Calculated properties

Calculations on the point defect V_N× (next to 6 Sc) in yttrium scandium nitride YSc2N3 (space group P-3m1) (24-atom supercell, elemental reference states) with WC (remark: doubtful: it includes the strain energy of another functional's geometry) yield a formation energy E_f of 4.11 eV.
With HSE06, we obtain for ordered Ge0.2Si0.8C (space group C2) a theoretical largest energy gap near the Fermi level of 1.593 eV and a theoretical HOMO-LUMO energy gap ΔE_HL of 1.593 eV.
Calculations on the (10-10) surface of La3RhNi2Sn3 (space group P-62m) (19.2 Å film) with HSE06 (remark: doubtful: it includes the strain energy of another functional's geometry) yield a surface formation energy of 1.13 J/m^2.
Calculations on the point defect Bi_Ge in scandium germanide Sc2Ge (space group P4/nmm) (1-in-8 replacement) with r²SCAN+SOC yield a D(E) averaged from about 0.4 eV below to about 0.4 eV above E_F of 0.692 states/eV per atom.
Calculations on the point defect Co_Li (site 2 of 5) in lithium tungsten oxide Li4WO5 (space group P-1) (1-in-16 replacement) with HSE06 (remark: doubtful) yield a theoretical largest energy gap near the Fermi level of 1.679 eV. Measurements on undoped Li4WO5 (P-1) find a band gap of 4.12 eV (powder, UV-Vis diffuse reflectance).
With LDA, we obtain for the silver bismuth aluminum sulfide Ag2BiAlS4 (space group Pmn2_1) a theoretical largest energy gap near the Fermi level of 1.079 eV and a theoretical HOMO-LUMO energy gap ΔE_HL of 1.079 eV.
With HISS, we obtain for a (100)-oriented surface of niobium nickel arsenide NbNiAs (space group Pnma) (d_slab = 12.5 Å) a D(E) averaged from about 0.2 eV below to about 0.2 eV above E_F of 0.437 states/eV per atom.
Calculations on the point defect S_Cl in ZrCl2I2 (space group P2/c) (1-in-12 replacement) with r²SCAN+rVV10 yield a theoretical largest energy gap near the Fermi level of 1.407 eV and a theoretical HOMO-LUMO energy gap ΔE_HL of 0.748 eV.
With OFR2, we obtain for a neutral Cu vacancy in Hf3Cu2Zn3 (space group P-62m) (24-atom cell, from the pure elements) (remark: doubtful: it includes the strain energy of another functional's geometry) a formation energy E_f of 1.08 eV.
Calculations on CdTlN3O6 (space group R3) with HSE06 yield a theoretical largest energy gap near the Fermi level of 3.949 eV and a theoretical HOMO-LUMO energy gap ΔE_HL of 3.949 eV.
Calculations on the point defect O_i× in Cr-Pd compound CrPd3 (space group Fmmm) (Pd-rich limit, 32-atom supercell) with optPBE-vdW (remark: doubtful: it includes the strain energy of another functional's geometry) yield a formation energy E_f of -0.21 eV.
Calculations on Sn3Se3S (space group P2_1/m) with HISS (remark: doubtful: the gap is so narrow that the bands may be crossed or inverted) yield a theoretical smallest direct gap of 0.384 eV.